MgWO4 (P2/c): theory against experiment

### Highest zone-center phonon (calculated without LO-TO splitting)
| source | value | notes |
|---|---|---|
| expt. | 916.8 cm⁻¹ | wolframite, single crystal, Raman scattering |
| expt. | 917 cm⁻¹ | Raman spectroscopy |
| DFT (r2SCAN) | 919 cm⁻¹ | calculated |

### Band gap
| source | value | notes |
|---|---|---|
| expt. | 4.06 eV | wolframite, direct, optical absorption |
| expt. | 4.95 eV | 77 K, excitation threshold of thermally stimulated luminescence |
| expt. | 4.17 eV | optical gap, at an unstated temperature, by ultraviolet–visible spectroscopy, on a sample made by solid-state reaction |
| r2SCAN+rVV10 | 3.35 eV | calculated |
| hybrid DFT (HSE06) | 4.39 eV | calculated |
| GW (G0W0 from r2SCAN) | 5.00 eV | calculated |
| DFT (r2SCAN) | 3.38 eV | calculated |

### Bulk modulus
| source | value | notes |
|---|---|---|
| expt. | 160 GPa | wolframite, powder, high-pressure x-ray diffraction |
| expt. | 144 GPa | single crystal, high-pressure single-crystal diffraction of Macavei and Schulz |
| DFT (r2SCAN) | 131 GPa | calculated |

### Density
| source | value | notes |
|---|---|---|
| expt. | 6.89 g/cm³ | - |
| expt. | 6.8 g/cm³ | monoclinic |
| r2SCAN+rVV10 | 6.25 g/cm³ | calculated |
| DFT (r2SCAN) | 6.19 g/cm³ | calculated |

### Volume
| source | value | notes |
|---|---|---|
| expt. | 11.00 Å³/atom | diffraction |
| r2SCAN+rVV10 | 12.05 Å³/atom | calculated |
| DFT (r2SCAN) | 12.17 Å³/atom | calculated |

### Formation energy
| source | value | notes |
|---|---|---|
| expt. | -1516 kJ/mol, or -2.619 eV/atom | formation enthalpy, 298 K |
| r2SCAN+rVV10 | -2.631 eV/atom | calculated |
| DFT (r2SCAN) | -2.603 eV/atom | calculated |

### Static dielectric constant
| source | value | notes |
|---|---|---|
| expt. | 18 | 298 K, eps11 component, 5-500 kHz |
| DFT (r2SCAN) | 10.2 | calculated |